First-principles data

Q: What does hybrid DFT (HSE06) give for RbAgI2 (space group P-3m1, no. 164) (pressure: 1 GPa)?
A: The computed minimum direct band gap is 3.582 eV.

Task: estimate the DFT (r2SCAN) result for CdMn2GeO5 (space group P4/nmm, no. 129).
Answer: magnetic moment 0.00 μ_B/atom

Task: estimate the DFT-PBEsol result for KLiTa2O6 (space group R32, no. 155).
Answer: computed minimum direct band gap 2.525 eV

Task: estimate the DFT-PBEsol result for LuSc5Ta2O14 (space group C2) (+3.6% biaxial strain in the (001) plane, other dimensions held).
Answer: average electron effective mass 1.24 m_e

Task: estimate the DFT (r2SCAN) result for Pb2ZrSnO6 (space group I4/m, no. 87).
Answer: D_calc 8.640 g/cm3, mean NN distance 2.184 Å, cell parameter a 5.773 Å, unit-cell parameter c 8.308 Å and average of the 12 shortest interatomic distances from the Pb site 2.913 Å

Q: What does PBE+D3(BJ) give for ZrTe2 (space group P6_3/mmc, no. 194)?
A: The D_calc is 6.504 g/cm3, the mean NN distance is 2.906 Å, the cell parameter a is 3.862 Å, the unit-cell parameter c is 13.69 Å and the smallest separation between any zirconium atom and another atom is 2.906 Å.
In the lab, ZrTe2 (P-3m1) shows a density of 6.38 g/cm³.

Task: estimate the PET-OMAD-S+D3(BJ) (machine-learned potential) result for Ba3SrTa2O9 (space group P6_3/mmc, no. 194).
Answer: average volume per atom 16.0 Å³ per atom
Experimentally, Ba3SrTa2O9 (P63/mmc) has a volume of 16.34 Å³/atom (diffraction).

Q: What does DFT-PBEsol give for Rh2O3 (space group R-3c, no. 167) (+2% equibiaxial strain in (0001))?
A: The average volume per atom is 10.6 Å³ per atom.